c-BP / r2SCAN meta-GGA / formation enthalpy: -0.5 eV per atom [experiment: formation enthalpy -115 kJ/mol (give or take 0.024, from β-rhombohedral boron and white phosphorus, at 298 K, by fluorine combustion calorimetry)]
ZrSeS in P3m1, on the r2SCAN+rVV10 structure / PBE0 / calculated minimum direct band gap: 2.69 eV
orthorhombic I in Cmce / LAK / calculated energy gap: 1.6 eV [experiment: band gap 1.3 eV]
NaYbP$_2$S$_6$ in P$\bar{1}$, on the r2SCAN structure / HSE06 hybrid DFT / calculated energy gap: 1.4 eV
RbOs$_2$O$_6$ in Fd$\bar{3}$m / rev-vdW-DF2 / volume per atom: 15 Å3/atom [experiment: volume 14.34 Å³/atom (2 K, diffraction)]
K$_3$B$_6$O$_{10}$Cl in R3m, on the r2SCAN structure / QSGW / calculated energy gap: 10.1 eV
RuGa2 in Fddd / DFT (PBE) / formation enthalpy: -0.4 eV per atom [experiment: formation enthalpy -123 kJ/mol (powder, high-temperature direct synthesis calorimetry)]
monoclinic TlAsSe2 in P21/c / DFT-LDA / formation enthalpy: -0.2 eV per atom